Computed values

Formula & Symmetry & Case & Functional & Remark & Result & experiment \\
\hline
In$_{3}$PAs$_{2}$ & I-4m2 & - & BLYP & - & calculated band gap 0.00 eV & In3PAs2 (alloy, F-43m): band gap 0.7 eV (0 K, transmission edge and photoluminescence) \\
Hf$_{2}$Zr$_{5}$CN$_{6}$ & Cm & -2.4% biaxial strain in the (001) plane & PBEsol & - & volume 11.5 Å³/atom & - \\
HfTiSi2O8 & Pm & -1% biaxial strain in the (001) plane & PBE & - & energy relative to the unstrained cell 2.404 meV/atom; mean in-plane stress, positive in tension -3.656 GPa & - \\
PbCd$_{3}$Se$_{4}$ & R3m & - & PBE & - & volume 32.2 Å³/atom & - \\
Ni$_{3}$Sb$_{2}$PCl & C2 & -2% uniaxial strain along [001] & SevenNet-l3i5 (machine-learned potential) & - & volume 17.4 Å³/atom & - \\
MoAs & I4$_{1}$md & - & PET-MAD-S 1.6 (machine-learned potential) & - & lowest optical phonon at the zone centre (negative if imaginary) 123.9 cm⁻¹ & - \\
AuInSe$_{2}$ & - & 2D form & PET-OMAD-S (machine-learned potential) & without LO-TO splitting & highest zone-center phonon frequency 208 cm-1 & - \\
MnFeNi$_{2}$ & P4/mmm & -1% biaxial strain in the (001) plane & PBEsol & - & lattice constant a 3.467 Å; lattice constant c 3.571 Å; density 8.829 g/cm³; mean distance to the nearest neighbour 2.451 Å; shortest distance from Mn to its first shell of neighbours 2.451 Å; longest distance from Mn to its first shell of neighbours 2.488 Å & - \\
KCuVN$_{2}$ & P-4m2 & -1.5% biaxial strain in the (001) plane & PBEsol & doubtful & spin polarisation near the Fermi level 8.28 %; largest spin moment on one atom 0.641 μB & - \\
HgZn$_{7}$SeTe$_{7}$ & Pm & -1% uniaxial strain along [001] & Stillinger-Weber (force field) & - & volume 28.1 Å³/atom & - \\
Cu$_{3}$TaAs$_{2}$I$_{2}$ & Imm2 & - & PBE & doubtful: it includes the strain energy of another functional's geometry & formation energy 0.11 eV/atom & - \\
WMoSi4 & P2 & - & PBEsol & - & bulk modulus 229 GPa & - \\
Co$_{3}$Pt$_{2}$Cu$_{3}$ & P4mm & -3% biaxial strain in the (001) plane & SevenNet-l3i5 (machine-learned potential) & - & volume 12.2 Å³/atom & - \\
BP & R-3m & - & r²SCAN & doubtful: it includes the strain energy of another functional's geometry & formation energy -0.37 eV/atom & BP (phase not stated): formation enthalpy -27.6 kcal/mol, or -0.598 eV/atom (298 K, crystalline, fluorine bomb calorimetry) \\
MoSSe & P6$_{3}$mc & +1.6% uniaxial strain along [1-100], other dimensions held & PBE+D3(BJ) & doubtful & mean electron effective mass 0.59 m_e & - \\
CsCl-type CoFe & - & - & PBEsol & - & lattice constant a 2.798 Å; density 8.699 g/cm³; mean distance to the nearest neighbour 2.423 Å & a = 2.85 Å (simple cubic), density 8.2 g/cm³ (wairauite) \\
PbGeCSe & R3m & on the lattice of PbSnCSe & rev-vdW-DF2 & - & mean distance to the nearest neighbour 2.460 Å; mean distance from the Ge site to its 3 nearest neighbours 2.147 Å & - \\
HfVSiGe & Pmm2 & +3.6% biaxial strain in the (001) plane & PBE & - & density of states within about 0.2 eV of the Fermi level 0.495 states/eV per atom; energy relative to the unstrained cell 26.66 meV/atom; mean in-plane stress, positive in tension 7.541 GPa & - \\
Pb3S2Se & P-3m1 & - & r²SCAN & - & lowest optical phonon at the zone centre (negative if imaginary) 43.08 cm⁻¹ & - \\
Rb$_{2}$SbBr$_{6}$ & Fm-3m & -3% biaxial strain in the (001) plane, other dimensions held & PBEsol & - & mean distance to the nearest neighbour 2.879 Å; shortest distance from Sb to its first shell of neighbours 2.657 Å; longest distance from Sb to its first shell of neighbours 2.673 Å & - \\
Cs$_{2}$AgBiCl$_{6}$ double perovskite & Fm-3m & - & LDA & - & volume 29.2 Å³/atom & volume 31.43 Å³/atom (293 K, diffraction) \\
Ga2PAs & P3m1 & - & PBE & - & volume 22.2 Å³/atom & - \\
ZrSe$_{2}$ & P4$_{2}$/nmc & - & r2SCAN+D3(BJ) & - & volume 23.7 Å³/atom & - \\
CsLiSO$_{4}$ & P6$_{3}$ & - & r²SCAN & doubtful: it includes the strain energy of another functional's geometry & formation energy -2.10 eV/atom & - \\
Hf2TiSiO8 & I-4m2 & - & mBJ & - & mean electron effective mass 2.20 m_e & - \\
WSSe & P-3m1 & -0.75% uniaxial strain along [11-20] & PBE+D3(BJ) & - & static dielectric constant 12.5 & - \\
BaPbZr$_{2}$O$_{6}$ & P4/mmm & - & MACE-MPA-0 (machine-learned potential) & - & volume 15.2 Å³/atom & - \\
Ga$_{3}$Al$_{2}$N$_{2}$As$_{3}$ & R3m & -0.75% uniaxial strain along [0001] & PBE & - & mean transverse strain 0.193 % & - \\
Al$_{4}$PSb$_{3}$ & Pmm2 & - & PET-OMAD-S (machine-learned potential) & - & elastic Debye temperature 305.0 K & - \\
TaRuIrCo & Pmmm & - & MACE-MPA-0 (machine-learned potential) & without LO-TO splitting & highest zone-center phonon frequency 196 cm-1 & - \\
MgZn$_{3}$S$_{3}$Te & P3m1 & - & PBEsol & - & hole mass (harmonic mean over directions) 0.271 m_e; shear modulus (Hill average) 25.74 GPa; Young's modulus (Hill average) 67.95 GPa; elastic constant C11 99.82 GPa; elastic constant C12 47.56 GPa & - \\
WMo$_{3}$N$_{4}$ & C2/m & -3% uniaxial strain along [010] & r²SCAN & - & volume 9.9 Å³/atom & - \\